Calculated properties

[HSE] BiSbSeTe2 (R3m, rhombohedral), 2D sheet, 3-layer (remark: doubtful): conduction band minimum below the vacuum level = 4.7 eV
[r2SCAN+D3(BJ)] NbOI2 (C2, monoclinic), 2D sheet, 3-layer: calculated E_gap = 1.1 eV; vs observed: NbOI2 (C2): optical gap 1.74 eV (nanostructure, 100 nm, optical absorption)
[GGA-PBE] CuGaS2 (P3m1), neutral Cu vacancy, under -4.5% of biaxial strain in the (0001) plane, 36-atom cell (remark: doubtful: the average over energy may be far from the value at the Fermi level itself, and can even change the other way): density of electronic states g(E) within roughly 0.4 eV on either side of the Fermi level = 0.143 states/eV per atom
[GGA-PBE] TaTi3Si4 (Fmmm, orthorhombic): E_f = -0.5 eV per atom